Task: estimate the GGA-PBE result for orthorhombic HfCSi (space group Fdd2) (pressure: 1.5 GPa).
Answer: unit-cell parameter a 5.704 Å, length of lattice vector c 8.194 Å, calculated density 8.724 g cm⁻³ and mean NN distance 2.025 Å

Q: What does PET-OMat-S (machine-learned potential) give for Al2AsSb (space group P-4m2) (remark: without LO-TO splitting)?
A: The highest Γ-point phonon frequency is 349 1/cm.

Task: estimate the DFT-LDA result for Ni (space group Im-3m).
Answer: mean atomic volume 10 Å3/atom
Experiment gives Ni (Fm-3m) a volume of 10.94 Å³/atom (293 K, diffraction).

Q: What does r²SCAN give for Hf2TiMoC4 (space group C2/m) (-0.5% uniaxial strain along [010])?
A: The unit-cell parameter a is 10.53 Å, the b-axis length is 3.154 Å, the length of lattice vector c is 5.495 Å, the calculated density is 10.14 g cm⁻³, the mean NN distance is 2.217 Å and the shortest center-to-vertex distance in the Ti coordination polyhedron is 2.200 Å.

Task: estimate the GGA-PBE result for orthorhombic ordered W₀.₅Mo₀.₅ (space group Ama2).
Answer: mean atomic volume 16 Å3/atom

Task: estimate the GFN1-xTB (tight binding) result for hexagonal boron nitride (uniaxial [112̄0] strain of +1.6%, laterally clamped).
Answer: calculated direct gap Eg,dir 3.287 eV
Measurements on BN (hexagonal (h-BN), P63/mmc) find a smallest direct gap of 6.45 eV (film, doped, 300 K, photocurrent excitation spectroscopy).

Q: What does TPSS give for Ba2ScTaO6 (space group P4/mmm)?
A: The calculated direct gap Eg,dir is 1.260 eV.
When Ba2ScTaO6 (Fm-3m) is measured, the band gap is 4.66 eV (powder, diffuse reflectance).

Q: What does r²SCAN give for In2GaYN4 (space group Pm)?
A: The shortest center-to-vertex distance in the In coordination polyhedron is 2.156 Å and the distance from indium to the furthest atom in its first coordination sphere is 2.182 Å.